First-principles data

Compound	Symmetry	Case	Theory	Remark	V/N [Å3/atom]	lab value
trigonal LaMnNbO6	P312	-	PBEsol	-	12.9	-
orthorhombic Hg3ZnSeTe3	Pmm2	+1.6% isotropic strain within the (001) plane	GAM	-	36.1	-
monoclinic CdSnO3	P21/m	ε_[010] = -0.75%, uniaxial	r2SCAN-L	-	15.2	-
CaAlGa3O7	P1	-	r2SCAN	doubtful: the cell isn't fully relaxed	13.2	-
tetragonal PtS	-	-	PBEsol	-	18.3	volume 18.36 Å³/atom (diffraction)
Ir4In4AlB	C2/m	-	HSE12s+SOC	-	16.6	-
rhombohedral ZnGeAs2	R3m	-	vdW-DF-cx	-	23.4	ZnGeAs2 (I-42d): volume 22.40 Å³/atom (diffraction)
Ag2HgCl2Br2	C2	-	PBEsol	-	28.9	-